We ran r²SCAN+rVV10 on MnIr₂ [#12] (remark: not the ground state; doubtful) and found that its electronic density of states near the Fermi level (within about 0.2 eV) is 0.919 states/eV per atom.
We ran hybrid DFT (HSE06) on SrHfPb₂O₆ [#216] and found that its theoretical electronic band gap is 4.18 eV.
We ran DFT-PBEsol on CsCl-type CoSi [#221] (ferromagnetic (001) planes stacked antiferromagnetically) and found that its magnetization M is 0.00 μB per atom.
We ran DFT-PBEsol on CsCu₂Br₃ [#63] (remark: without LO-TO splitting) and found that its ω_max(Γ) is 217 1/cm.
When Zr4ZnCdN [P-1] is calculated with DFT (r2SCAN), the cell volume per atom is 18.6 Å³/atom.
We ran DFT-PBEsol on Ir₆Pt [#12] and found that its bulk modulus is 372 GPa.
We ran HLE17 on Pt₅Cu [#189] and found that its electronic density of states near the Fermi level (within about 0.2 eV) is 1.605 states/eV per atom.
We ran hybrid DFT (HSE06) on SbAlO₃ [#8] and found that its strong optical absorption onset E_onset at 10 μm⁻¹ is 4.707 eV, its R(589 nm) is 12.11 %, its refractive index at a wavelength of 589 nm is 2.067, its extinction coefficient k at 589 nm is 0.000, its refractive index at a wavelength of 193 nm is 2.408 and its extinction coefficient k at 193 nm is 0.594.
We ran r²SCAN+D3(BJ) on ordered Sn₀.₅Ge₀.₅S₀.₅Se₁.₅ [#11] and found that its hole eff. mass (directional harmonic avg.) is 0.498 mₑ.
When MgHgO2 [Pmmn] is calculated with BEEF-vdW, the theoretical electronic band gap is 0.00 eV.
When FeSi [Pm-3m] (-1% uniaxial strain along [001]) is calculated with PET-OMAD-S (machine-learned potential), the E_strained − E_unstrained is 0.874 meV per atom and the uniaxial stress (tension positive) is -2.826 GPa.
We ran SCAN+rVV10 on As2O3 [R3m] (-3% uniaxial strain along [1-100], other dimensions held) and found that its me* is 1.18 mₑ.
We ran DFT (r2SCAN) on Al3Ga3Sb4As2 [P3m1] and found that its E_form is -0.31 eV per atom.
When YAu4In [Cmmm] is calculated with DFT-PBEsol, the E_form is -0.43 eV per atom.
When Cd₃PbTe₄ [#221] is calculated with hybrid DFT (HSE06), the electronic density of states near the Fermi level (within about 0.2 eV) is 0.168 states/eV per atom.
We ran DFT (LDA) on CdTiO₃ [#62] and found that its cell volume per atom is 10.6 Å³/atom. In experiments on CdTiO3 (Pna21), the volume is 11.03 Å³/atom (diffraction).
We ran DFT (r2SCAN) on ScCo₂C [#180] (pressurized to 2.5 GPa) and found that its unit-cell parameter a is 4.689 Å, its cell parameter along the c axis is 7.015 Å, its theoretical density is 6.521 g/cm3, its average nearest-neighbour interatomic distance is 2.044 Å, its shortest C nearest-neighbour distance is 1.852 Å and its d_max from C to its first coordination shell is 1.852 Å.
We ran DFT (r2SCAN) on Cu₂HgSiTe₄ [#31] and found that its theoretical density is 6.416 g/cm3, its average nearest-neighbour interatomic distance is 2.586 Å, its unit-cell parameter a is 8.643 Å, its unit-cell parameter b is 7.343 Å, its cell parameter along the c axis is 7.064 Å and its mean bond length between the Te site and its 4 nearest neighbours is 2.638 Å. As measured, Cu2HgSiTe4 (stannite, I-42m) has a density of 6.551 g/cm³ (300 K, X-ray).
We ran MACE-MPA-0 (machine-learned potential) on CaMn₂P₂ [#139] (+1% (001) biaxial strain) and found that its E_strained − E_unstrained is 2.041 meV per atom and its mean biaxial stress (tension positive) is 2.180 GPa.
We ran HISS on IrCuO4 [Cmmm] (remark: doubtful; without LO-TO splitting) and found that its ω_max(Γ) is 843 1/cm.
We ran PET-OMat-S (machine-learned potential) on FeNi₅ [#65] (uniaxial [001] strain of +1.5%) and found that its cell volume per atom is 11.0 Å³/atom.
We ran DFT-PBEsol on MoRh₆Ga [#123] (uniaxial [100] strain of +1.2%) and found that its electronic density of states near the Fermi level (within about 0.2 eV) is 0.685 states/eV per atom, its E_strained − E_unstrained is 2.357 meV per atom and its uniaxial stress (tension positive) is 4.448 GPa.
When C5H4N2O2 [P21/m] (at 2 GPa) is calculated with r²SCAN+D3(BJ)-ATM, the cell volume per atom is 8.7 Å³/atom. In experiments on C5H4N2O2 (P21/m) at ambient pressure, the volume is 10.17 Å³/atom (293 K, diffraction).
We ran DFT-PBEsol on Y₆Cu₆InGe₂ [#12] and found that its electronic density of states near the Fermi level (within about 0.4 eV) is 0.651 states/eV per atom.
When LiNbO3-type ZnTiO₃ (uniaxial [0001] strain of +3.6%) is calculated with HSE06+BSE, the binding energy Eb of the lowest-energy direct exciton is 0.519 eV, the first bright exciton energy EX is 4.218 eV and the n at 589 nm including e–h interaction is 2.409.
We ran DFT (r2SCAN) on Au₂CoSn [#123] (remark: doubtful: it relaxed to a cell whose proportions differ from the given one's by over 8%) and found that its theoretical electronic band gap is 0.00 eV.
We ran DFT (r2SCAN) on Pt₃O₈ [#148] and found that its theoretical density is 10.09 g/cm3, its average nearest-neighbour interatomic distance is 1.950 Å, its unit-cell parameter a is 7.044 Å, its cell parameter along the c axis is 8.194 Å and its mean bond length between the Pt site and its 6 nearest neighbours is 1.975 Å.
When LiZrRhSi [#216] is calculated with DFT (r2SCAN), the bulk modulus is 153 GPa.
When CrPt₇ [#225] is calculated with PET-OMat-S (machine-learned potential), the Voigt–Reuss–Hill shear modulus is 55.39 GPa, the modulus of elasticity (Hill average) is 151.8 GPa, the single-crystal elastic constant C11 is 239.2 GPa, the single-crystal elastic constant C12 is 173.3 GPa, the single-crystal elastic constant C44 is 78.44 GPa and the Poisson's ratio νH in the Hill approximation is 0.370.
When SrRu₂Ga₅ [#71] is calculated with CHGNet 0.3.0 (machine-learned potential) (remark: doubtful: it relaxed to a cell whose proportions differ from the given one's by over 8%), the cell volume per atom is 19.3 Å³/atom.
When BaSbTe2F [P21/c] is calculated with rVV10, the hole eff. mass (directional harmonic avg.) is 1.504 mₑ, the Voigt–Reuss–Hill shear modulus is 11.51 GPa, the modulus of elasticity (Hill average) is 29.98 GPa and the Poisson's ratio νH in the Hill approximation is 0.303.
We ran DFT-PBEsol on Cr₄PdAlS₈ [#216] (tetrahedral spin order) and found that its magnetization M is 0.00 μB per atom.